Calculations on MnCo$_3$B$_4$ in Pm with SevenNet-0 (machine-learned potential) yield a heat of formation of -0.4 eV per atom. With SevenNet-l3i5 (machine-learned potential), we obtain for MgZr2O5 in Cmcm a heat of formation of -3.2 eV per atom. With r²SCAN+D3(BJ), we obtain for CaBe$_2$Ge$_2$ in P4/nmm (remark: doubtful: it includes the strain energy of another functional's geometry) a heat of formation of -0.3 eV per atom. With PET-OMat-S (machine-learned potential), we obtain for Mn$_3$Sn in P6$_3$/mmc a heat of formation of 0.1 eV per atom. With PET-OMAD-S+D3(BJ) (machine-learned potential), we obtain for ordered Hf$_{0.5}$Zr$_{0.5}$S$_2$ in C2/m a heat of formation of -1.7 eV per atom. Calculations on tetragonal tin difluoride with LAK (remark: doubtful: it includes the strain energy of another functional's geometry) yield a heat of formation of -2.6 eV per atom. In the lab, SnF2 (C2/c) shows a formation enthalpy of -672.1 kJ/mol, or -2.322 eV per atom (at 298 K, by solution calorimetry). With PET-MAD-S 1.6 (machine-learned potential), we obtain for ordered Ga$_{0.4}$Al$_{0.6}$As$_{0.8}$Sb$_{0.2}$ in R3m a heat of formation of -0.5 eV per atom. With LDA, we obtain for a sheet of vanadium oxymonochloride (VOCl) in Pmmn (1 layer thick) (remark: doubtful: it includes the strain energy of another functional's geometry) a heat of formation of -2.0 eV per atom. With PBEsol, we obtain for PdIrGe in Pm a heat of formation of -0.3 eV per atom. With PBE, we obtain for GaIn2P2As in Cm (remark: doubtful: it includes the strain energy of another functional's geometry) a heat of formation of -0.3 eV per atom. With rev-vdW-DF2, we obtain for GeC in Imm2 a heat of formation of 0.8 eV per atom. With MACE-MPA-0+D3(BJ) (machine-learned potential), we obtain for In$_3$PAsSb in Imm2 a heat of formation of -0.1 eV per atom. Calculations on Ti5Ni2PdSi8 in Pm with PBE yield a heat of formation of -0.5 eV per atom. Calculations on zinc silicon nitride (ZnSiN$_2$) in R3m with PET-MAD-S 1.6 (machine-learned potential) yield a heat of formation of -0.7 eV per atom. With PBE, we obtain for ordered NiGe$_{0.5}$Si$_{0.5}$ in P2$_1$/m a heat of formation of -0.4 eV per atom. Calculations on Bi$_3$SbS$_2$Te$_4$ in Cm with PBEsol (remark: doubtful: it includes the strain energy of another functional's geometry) yield a heat of formation of -0.2 eV per atom. Calculations on ZnBi2O6 in Pmn21 with r²SCAN yield a heat of formation of -1.0 eV per atom. With PBE, we obtain for In2Al3P2As3 in R3m (remark: doubtful: it includes the strain energy of another functional's geometry) a heat of formation of -0.4 eV per atom. With LDA, we obtain for NiCu$_2$ in Fm$\bar{3}$m (remark: doubtful: it includes the strain energy of another functional's geometry) a heat of formation of 0.6 eV per atom. With PET-OMat-S (machine-learned potential), we obtain for Ni$_6$PSn$_2$ in P$\bar{6}$2m a heat of formation of -0.3 eV per atom. With LDA, we obtain for GeBi$_2$Te$_4$ in R$\bar{3}$m a heat of formation of -0.2 eV per atom. As measured, it has a formation enthalpy of -114 kJ/mol. Calculations on ZrTa$_2$C$_3$ in P2$_1$/m with PET-OMat-S (machine-learned potential) yield a heat of formation of -0.8 eV per atom. Calculations on ordered MoS$_{1.25}$Te$_{0.25}$Se$_{0.5}$ in Pm with LDA yield a heat of formation of -0.9 eV per atom. Calculations on Cs$_2$Rb$_2$Au$_7$Sn$_2$ in R3m with PET-OMat-S (machine-learned potential) yield a heat of formation of -0.4 eV per atom.